Calculated properties

Al2AsSb (space group R3m), +1% biaxial strain in the (11-20) plane by DFT (LDA) -> energy relative to the unstrained structure 2.111 meV/atom, average in-plane stress (σxx + σyy)/2 (tensile > 0) 1.303 GPa
ZrGe3O8 (space group No. 21), -1% isotropic strain within the (100) plane by DFT (PBEsol) (remark: doubtful) -> directional harmonic mean hole mass ⟨1/mh*⟩⁻¹ 2.496 m_0
WMoAl10 (space group No. 149) by EAM (force field) -> compression modulus 69 GPa
RuCoAl2 (space group No. 123) by PW91 -> average DOS within approximately ±0.2 eV of the Fermi level 0.523 states/eV per atom, mean Fermi velocity ⟨vF⟩ 4.141 10⁵ m/s
Na2IrO3 (space group C2/m) by DFT (PBEsol) -> net magnetization 0.16 Bohr magnetons per atom
PbZrO3 (space group Amm2), -1.5% biaxial strain in the (100) plane by DFT (PBE) -> V/N 14.7 Å^3/atom; vs experiment: unstrained PbZrO3 (Amm2): volume 14.36 Å³/atom (diffraction)
HfAuAl (space group F-43m) by DFT (PBEsol) -> compression modulus 137 GPa
MgZnO2 (space group No. 160), -1.6% isotropic strain within the (0001) plane by DFT (PBE) -> V/N 12.0 Å^3/atom
YAgF4 (space group No. 166) by SevenNet-0 (machine-learned potential) -> Voigt–Reuss–Hill shear modulus 20.60 GPa, E_VRH 55.88 GPa, stiffness matrix element C11 124.7 GPa, stiffness matrix element C12 60.68 GPa, stiffness matrix element C13 41.84 GPa, stiffness matrix element C33 74.63 GPa
BST 50/50 (space group No. 38), -1.5% axial strain in the [001] direction by DFT (LDA) -> calculated bandgap energy 1.71 eV; vs experiment: Ba0.5Sr0.5TiO3 (alloy, Pm-3m): optical gap 3.05 eV (film, spin-coated at 5500 rpm on Si(100), annealed 850 C, reflectance Tauc plot)
RbSn2N3O12 (space group No. 148) by DFT (r2SCAN) -> V/N 11.1 Å^3/atom
VWSe4, 2D sheet by DFT (LDA) -> average DOS within approximately ±0.2 eV of the Fermi level 0.429 states/eV per atom
Ti4SiAl3 (space group No. 65) by PET-OMAD-S (machine-learned potential) -> Voigt–Reuss–Hill shear modulus 64.92 GPa, E_VRH 164.4 GPa, ν_VRH 0.266, vL (polycrystal) 7.058 km s⁻¹, aggregate shear-wave velocity VS 3.985 km s⁻¹, Debye temperature ΘD from the average sound velocity 532.0 K
ZnHg2STe2 (space group No. 156) by Stillinger-Weber (force field) -> compression modulus 51 GPa
W3GeSi5 (space group No. 8), -3% biaxial strain in (010), no Poisson relaxation by DFT (PBEsol) -> energy relative to the unstrained structure 51.68 meV/atom, average in-plane stress (σxx + σyy)/2 (tensile > 0) -21.85 GPa
Sn2SO5 (space group No. 12), constrained to the Pb2SO5 lattice by HSE06@PBE -> calculated bandgap energy 3.82 eV
Cd2SSe (space group No. 8) by DFT (PBE) -> directional harmonic mean hole mass ⟨1/mh*⟩⁻¹ 0.249 m_0
NiCoSi4 (space group No. 166) by DFT (PBE) -> average DOS within approximately ±0.2 eV of the Fermi level 0.189 states/eV per atom
VWSi4 (space group No. 65), -1% axial strain in the [100] direction by DFT (PBEsol) -> calculated bandgap energy 0.00 eV
cubic strontium titanium oxide by DFT (PBEsol) (remark: doubtful) -> lowest zone-centre optic mode frequency (negative when imaginary) -74.46 1/cm
GeTiO3 (space group I4/m), at 0.5 GPa by DFT (PBE) -> electron effective mass 0.84 m_0
Fe2GeS2Se (space group Pc), -2.4% uniaxial strain along [001], other dimensions held by DFT (PBEsol) (remark: doubtful: the result may have an error that comes from the set-up or the analysis) -> electron effective mass 1.34 m_0
rutile-type nickel difluoride by DFT (r2SCAN) -> maximum spin magnetic moment on a single atom 1.739 μ_B; vs experiment: ordered moment 1.99 μB (for Ni, at a low temperature)
TaMo2 (space group No. 69), constrained to the WMo2 lattice by DFT (PBE) -> ⟨dNN⟩ 2.708 angstrom, mean Ta-site bond distance (CN = 8) 2.760 angstrom
HfZrTiO6 (space group Imm2) by MACE-MPA-0 (machine-learned potential) -> lowest zone-centre optic mode frequency (negative when imaginary) -133.6 1/cm
BiSbSeTe2 (space group No. 160) by hybrid DFT (HSE06) -> calculated bandgap energy 0.27 eV
YSc3AlN5 (space group I4mm) by B3LYP -> calculated min. direct gap 1.607 eV
Al3As2Sb (space group No. 156) by r2SCAN+D3(BJ) -> calculated bandgap energy 0.83 eV
tetragonal zirconium oxide by DFT (PBE) -> ρ 5.960 g cm⁻³, a 3.611 angstrom, unit cell dimension c 5.266 angstrom; vs experiment: density 6.1 g/cm³ (tetragonal, theoretical density), a = 5.11 Å (tetragonal, face-centred fluorite-type cell)
La2LuAlO6 (space group No. 123) by MACE-MPA-0 (machine-learned potential) -> lowest zone-centre optic mode frequency (negative when imaginary) -204.5 1/cm
TiFeH2 (space group No. 51) by MACE-MPA-0 (machine-learned potential) -> E_f -0.31 eV/atom
beta-AgI (space group P63mc) by MACE-MPA-0+D3(BJ) (machine-learned potential) -> stiffness matrix element C44 3.39 GPa, ν_VRH 0.434, vL (polycrystal) 2.509 km s⁻¹, aggregate shear-wave velocity VS 0.859 km s⁻¹, Debye temperature ΘD from the average sound velocity 89.33 K; vs experiment: C44 3.73 GPa (β, single crystal, 298 K, constant electric field), Poisson's ratio 0.413 (wurtzite, 298 K, Hill average of measured single-crystal constants, ultrasonic pulse), Debye temperature 116 K (β, single crystal); AgI (phase not stated): longitudinal speed of sound 2.29 km/s (298 K), transverse speed of sound 0.88 km/s (298 K)